{"compound": "La2MnAlO6", "space_group": "P4/mmm", "method": "PBE", "remark": "doubtful", "density of states within about 0.2 eV of the Fermi level [states/eV per atom]": 0.153, "spin polarisation near the Fermi level [%]": -21.16}
{"compound": "TiSi₂C₂Sn", "space_group": "P3m1", "method": "rVV10", "density of states within about 0.2 eV of the Fermi level [states/eV per atom]": 0.480}
{"compound": "B₃AlN₂As₂", "space_group": "P3m1", "method": "PBEsol", "density of states within about 0.2 eV of the Fermi level [states/eV per atom]": 0.038}
{"compound": "LaLi", "space_group": "Pm3̄m", "method": "PBEsol", "density of states within about 0.2 eV of the Fermi level [states/eV per atom]": 1.583, "mean Fermi velocity [10⁵ m/s]": 3.594}
{"compound": "EuMg2Bi2", "space_group": "P-3m1", "system": "+0.8% biaxial strain in the (0001) plane", "method": "r²SCAN", "density of states within about 0.2 eV of the Fermi level [states/eV per atom]": 0.507, "spin polarisation near the Fermi level [%]": 99.48, "largest spin moment on one atom [μB]": 6.592}
{"compound": "IrPt3Ge2Si2", "space_group": "Pm", "method": "LDA (VWN)", "density of states within about 0.2 eV of the Fermi level [states/eV per atom]": 0.286}
{"compound": "Ir₄GeSi", "space_group": "P6̄m2", "system": "at a pressure of 6 GPa", "method": "PBEsol+SOC", "density of states within about 0.2 eV of the Fermi level [states/eV per atom]": 0.494}
{"compound": "MnPtCo2", "space_group": "P4mm", "method": "LDA", "density of states within about 0.2 eV of the Fermi level [states/eV per atom]": 1.358, "spin polarisation near the Fermi level [%]": -16.46, "largest spin moment on one atom [μB]": 2.825}
{"compound": "orthorhombic NiGe", "space_group": "Pnma", "method": "WC", "density of states within about 0.2 eV of the Fermi level [states/eV per atom]": 0.275}
{"compound": "hexagonal MnCoGe", "space_group": "P63/mmc", "method": "PBE", "density of states within about 0.2 eV of the Fermi level [states/eV per atom]": 0.767, "spin polarisation near the Fermi level [%]": -10.62, "largest spin moment on one atom [μB]": 2.713, "lab value": "ordered moment = 2.4 μB (hexagonal Ni2In-type, for Mn, NMR)"}
{"compound": "CdSiAs₂", "space_group": "R3m", "system": "-1.2% equibiaxial strain in (0001)", "method": "PBE", "density of states within about 0.2 eV of the Fermi level [states/eV per atom]": 0.304}
{"compound": "Nb₂Mo₃", "space_group": "C2/m", "system": "uniaxial strain ε = +2% along [100]", "method": "r²SCAN", "density of states within about 0.2 eV of the Fermi level [states/eV per atom]": 0.538, "energy relative to the unstrained cell [meV/atom]": 3.505, "uniaxial stress, positive in tension [GPa]": 3.347}
{"compound": "Sr₂CuO₂Br₂", "space_group": "I4/mmm", "system": "uniaxial strain ε = +0.75% along [001]", "method": "r2SCAN+D3(BJ)", "density of states within about 0.2 eV of the Fermi level [states/eV per atom]": 0.120, "energy relative to the unstrained cell [meV/atom]": 0.039, "uniaxial stress, positive in tension [GPa]": 0.182}
{"compound": "PtSi", "space_group": "Pm-3m", "system": "at 12 GPa", "method": "r²SCAN", "density of states within about 0.2 eV of the Fermi level [states/eV per atom]": 0.270, "mean Fermi velocity [10⁵ m/s]": 11.47, "enthalpy relative to the Pnma structure [meV/atom]": 501.1}
{"compound": "NbTi₃Si₄", "space_group": "Pmmm", "method": "LAK", "density of states within about 0.2 eV of the Fermi level [states/eV per atom]": 0.535}
{"compound": "La₂NiSiS₆", "space_group": "P4/mmm", "system": "at a pressure of 5 GPa", "method": "r²SCAN", "density of states within about 0.2 eV of the Fermi level [states/eV per atom]": 0.232}
{"compound": "K2NiF4-type Sr₂MoO₄", "system": "+0.8% equibiaxial strain in (100)", "method": "PBEsol", "density of states within about 0.2 eV of the Fermi level [states/eV per atom]": 0.353, "energy relative to the unstrained cell [meV/atom]": 1.715, "mean in-plane stress, positive in tension [GPa]": 2.501}
{"compound": "SrFeZrTiO₆", "space_group": "F4̄3m", "method": "PBE", "density of states within about 0.2 eV of the Fermi level [states/eV per atom]": 0.402, "spin polarisation near the Fermi level [%]": -100, "largest spin moment on one atom [μB]": 3.548}
{"compound": "Li₂MgPbGe₂", "space_group": "R3m", "method": "LDA", "density of states within about 0.2 eV of the Fermi level [states/eV per atom]": 0.219}
{"compound": "MoAg", "space_group": "Cmmm", "system": "-1.6% equibiaxial strain in (001)", "method": "PBEsol", "density of states within about 0.2 eV of the Fermi level [states/eV per atom]": 0.639, "mean Fermi velocity [10⁵ m/s]": 5.728, "energy relative to the unstrained cell [meV/atom]": 10.32, "mean in-plane stress, positive in tension [GPa]": -6.681}
{"compound": "Cu₂NiSn", "space_group": "Pm", "system": "[001], [010] shear strain component = +1.5%", "method": "LDA", "density of states within about 0.2 eV of the Fermi level [states/eV per atom]": 0.432, "energy relative to the unstrained cell [meV/atom]": 0.478, "shear stress [GPa]": 0.810}
{"compound": "Sr₂TiRuO₆", "space_group": "I4/m", "method": "rev-vdW-DF2", "density of states within about 0.2 eV of the Fermi level [states/eV per atom]": 0.276, "spin polarisation near the Fermi level [%]": -66.01, "largest spin moment on one atom [μB]": 1.373}
{"compound": "RuCoNiAl₆", "space_group": "P3m1", "method": "PBE", "density of states within about 0.2 eV of the Fermi level [states/eV per atom]": 0.516}
{"compound": "GaInNSb", "space_group": "R3m", "method": "rev-vdW-DF2", "density of states within about 0.2 eV of the Fermi level [states/eV per atom]": 0.220}
{"compound": "KCu₃VS₄", "space_group": "P4̄3m", "method": "revPBE", "density of states within about 0.2 eV of the Fermi level [states/eV per atom]": 0.468, "spin polarisation near the Fermi level [%]": 100, "largest spin moment on one atom [μB]": 0.998}
{"compound": "Hg₂SSe", "space_group": "R3̄m", "system": "at the lattice parameters of Pb₂SSe", "method": "LDA", "density of states within about 0.2 eV of the Fermi level [states/eV per atom]": 0.675, "mean Fermi velocity [10⁵ m/s]": 3.981}
{"compound": "TiO", "space_group": "Fm-3m", "method": "SCAN", "density of states within about 0.2 eV of the Fermi level [states/eV per atom]": 0.591, "mean Fermi velocity [10⁵ m/s]": 5.937}
{"compound": "Ag3Cu2In", "space_group": "P-6m2", "method": "LDA", "remark": "doubtful", "density of states within about 0.2 eV of the Fermi level [states/eV per atom]": 0.255}
{"compound": "Pt₂Pd₃Ge₂Si₃", "space_group": "P3m1", "method": "r²SCAN", "density of states within about 0.2 eV of the Fermi level [states/eV per atom]": 0.384}
{"compound": "PdSi", "space_group": "P2₁3", "method": "PBE", "density of states within about 0.2 eV of the Fermi level [states/eV per atom]": 0.319}
{"compound": "SiSn", "space_group": "P6₃/mmc", "method": "PBE", "density of states within about 0.2 eV of the Fermi level [states/eV per atom]": 0.540, "mean Fermi velocity [10⁵ m/s]": 10.30, "shear modulus (Hill average) [GPa]": 22.63, "Young's modulus (Hill average) [GPa]": 60.16, "elastic constant C11 [GPa]": 76.12, "elastic constant C12 [GPa]": 39.26}
{"compound": "fluorite-type PtAl₂", "space_group": "Fm3̄m", "method": "PBEsol", "density of states within about 0.2 eV of the Fermi level [states/eV per atom]": 0.390, "mean Fermi velocity [10⁵ m/s]": 10.02, "shear modulus (Hill average) [GPa]": 41.21, "Young's modulus (Hill average) [GPa]": 112.5, "elastic constant C11 [GPa]": 184.6, "elastic constant C12 [GPa]": 115.2}